Calculated properties

[r²SCAN] LaReBeB3 (lanthanum rhenium beryllium boride) [Pbam], (010) surface plane: workfunction = 3.3 eV
[r²SCAN+rVV10] TiSn2O4 [P42/mbc]: cell volume per atom = 15 Å^3/atom
[r²SCAN (on a learned potential's structures, which DFT didn't relax again where its forces were small, with any size correction from that potential's own relaxations)] Ce2ZrO6 (cerium zirconium oxide) [Ccce], ion: Cu, by: interstitial, directions: 1 (remark: here with no correction for the supercell's size): interstitial Cu migration barrier along the lowest-energy path = 1.43 eV
[HSE] K2Zn2Al7P9 (potassium zinc aluminum phosphide) [Imm2]: computed minimum direct band gap = 2.03 eV
[r²SCAN+rVV10] NbSe3 (niobium selenide) [P21/m]: shear modulus G = 27 GPa, elastic modulus (E) = 68 GPa; vs observed: Young's modulus = 250 GPa (298 K, along chain axis, vibrating reed)
[HSE] ordered AgAlTe0.5S1.5 [C2]: magnetic moment per atom = 0.0 μ_B/atom
[vdW-DF-cx] Sc2TaS6 (scandium tantalum sulfide) [R-3]: density = 4.19 g/cm3, energy above the lowest-energy combination of other phases = 121 meV atom⁻¹, total density of states (TDOS) at EF = 0.36 per eV per atom
[r²SCAN] Ta3Be2B4 (tantalum beryllium boride) [C2/m]: bulk modulus B = 276 GPa
[r²SCAN] Sc3W2Si4 [Pnma]: magnetic moment per atom = 0.0 μ_B/atom
[r²SCAN+rVV10] In2TeS4 [I4/m]: cell volume per atom = 26 Å^3/atom
[r²SCAN] Zr-Zn-Ga compound ZrZnGa2 [P4/mmm], (212) surface plane: workfunction = 4.1 eV
[r²SCAN+rVV10] Sc5Te6Se2 [C2/m], (001) surface plane: surface energy = 0.1 J m-2
[r²SCAN+U] GeV2O6 [C2/m]: magnetic moment per atom = 0.0 μ_B/atom
[HSEsol] TlMg3Hg4Cd8S16 [P-42m]: computed band gap with SOC = 0.74 eV, density = 5.25 g/cm3, energy above the lowest-energy combination of other phases = 35 meV atom⁻¹
[r²SCAN+rVV10] CdSc7In8Te16 [C2/m]: magnetic moment per atom = 0.0 μ_B/atom
[r²SCAN] GaPaO4 (gallium protactinium oxide) [P2/c]: magnetic moment per atom = 0.0 μ_B/atom
[GGA-PBEsol] Zr2Cd3 [I4/mmm]: magnetic moment per atom = 0.0 μ_B/atom
[r²SCAN] Ir2Si (iridium silicide) [Fm-3m], (110) surface plane: workfunction = 5.1 eV
[r²SCAN] BaLaGa3O7 (barium lanthanum gallium oxide) [Cmm2]: hydrogenic donor ionization energy ED = 57.63 meV, donor Bohr radius = 10.9 Å, static relative permittivity εr screening a point charge = 11.6
[r²SCAN+rVV10] Pt9Si2As6 [Fm-3m]: bulk modulus B = 141 GPa
[r²SCAN+rVV10] Cs4Ca4La10Te15 (cesium calcium lanthanum telluride) [P-3m1]: density = 5.13 g/cm3, energy above the lowest-energy combination of other phases = 34 meV atom⁻¹, E_coh per atom = 4.45 eV per atom, total density of states (TDOS) at EF = 0.53 per eV per atom
[r²SCAN] ZrPd6Zn [P4/mmm], (100) surface: surface energy = 1.6 J m-2
[HSE] pseudowollastonite-type SrSiO3: computed VBM–CBM gap = 6.4 eV
[r²SCAN, with HSE06's ε∞] orthorhombic perovskite GdGaO3: max. Gamma-point phonon frequency (incl. LO/TO splitting) = 671 cm^-1
[r²SCAN0] Li2LaGaO4 (lithium lanthanum gallium oxide) [I-42m]: cell volume per atom = 11 Å^3/atom
[r²SCAN+U] rhombohedral BaCeO3: cell volume per atom = 17 Å^3/atom; vs observed: volume = 17.32 Å³/atom (diffraction)
[r²SCAN] monoclinic Li2SnO3: heat of formation = -2.1 eV per atom
[r²SCAN+rVV10] PuB6O12 [R-3]: density = 4.03 g/cm3, energy above the lowest-energy combination of other phases = 131 meV atom⁻¹, E_coh per atom = 6.47 eV per atom
[r²SCAN] Ag16Hg7AlRuSi7O32 [Cmm2] (remark: the magnetic order is undecided): magnetic moment per atom = 0.0 μ_B/atom
[r²SCAN] Ti-W compound TiW4 [I4/mmm], (001) surface plane: surface energy = 3.2 J m-2
[HSE] ZnSiS3 [P-1]: cell volume per atom = 23 Å^3/atom
[r²SCAN] NaLi2In3Rh4F24 [R-3] (remark: with most of the surface rearranged): Wulff shape flatness = 1.57, area fraction of the dominant facet family in the Wulff shape = 39 %, ⟨γ⟩_Wulff = 0.69 J m-2, formation energy of a 5 nm nanoparticle = -2.306 eV per atom